Simulation summary

compound & space group & theory & remark & result & measured \\
\hline
orthorhombic PbHfO$_{3}$ & No. 62 & HSE & - & calculated energy band gap 3.2 eV & PbHfO3 (perovskite, Pbam): band gap = 3.4 eV (optical measurement) \\
Hg5Al2I2Br6 & P-1 & HSE & - & calculated E$_{g}$^dir 1.62 eV & - \\
trigonal FeVO$_{4}$ & No. 152 & r²SCAN & - & calculated E$_{g}$^dir 2.28 eV & FeVO4 (phase I, P-1): band gap = 2.1 eV \\
monoclinic Rb$_{2}$YBiS$_{4}$ & No. 13 & HSE & - & calculated E$_{g}$^dir 3.43 eV & - \\
hexagonal BaHf$_{6}$S$_{8}$ & No. 174 & r²SCAN & - & volumetric mass density 8.16 g/cm³; energy above the convex hull of competing phases 149 meV per atom; cohesive energy (E$_{coh}$) 5.95 eV per atom; density of states at the Fermi level 0.51 per eV per atom & - \\
triclinic (C$_{2}$H$_{2}$N$_{4}$)(Cl$_{2}$) & No. 2 & r2SCAN+D4 & - & magnetic moment per atom 0.0 μB per atom & - \\
monoclinic Na$_{5}$LiO$_{3}$ & No. 8 & GGA-PBE & - & formation energy per atom -1.3 eV per atom & - \\
tetragonal Mn$_{2}$NiPtSb$_{2}$ & No. 115 & r²SCAN & - & mean atomic volume 19 Å³/atom & - \\
rhombohedral Ba$_{3}$Ge$_{2}$O$_{4}$Te$_{3}$ & No. 160 & G0W0@r2SCAN & - & calculated E$_{g}$,dir − E$_{g}$ (G0W0, no excitonic effects) 0.00 eV & - \\
monoclinic Cs$_{2}$O & No. 14 & r²SCAN & - & magnetic moment per atom 0.0 μB per atom & - \\
orthorhombic NaHgIn$_{4}$ & No. 47 & r²SCAN & - & mean atomic volume 26 Å³/atom & - \\
orthorhombic W2TeSeS2 & Pmn2_1 & r2SCAN+D4 & - & volumetric mass density 8.58 g/cm³; energy above the convex hull of competing phases 44 meV per atom & - \\
triclinic Cs$_{3}$CuCl$_{2}$F$_{3}$ & No. 2 & r²SCAN & the magnetic order is undecided & magnetic moment per atom 0.1 μB per atom & - \\
rhombohedral MnGeF$_{6}$ & No. 148 & GGA-PBEsol & - & maximum local moment m$_{max}$ 4.16 μ_B; net magnetization 0.00 T; energy by which FM order is favored over the best competing order -10 meV per magnetic atom & - \\
tetragonal CaMnAs$_{2}$ & No. 129 & r²SCAN & - & mean atomic volume 21 Å³/atom & - \\
tetragonal MoFeBa2O6 & P4/mmm & r²SCAN & - & energy above the convex hull of competing phases 34 meV per atom; density of states at the Fermi level 0.18 per eV per atom & - \\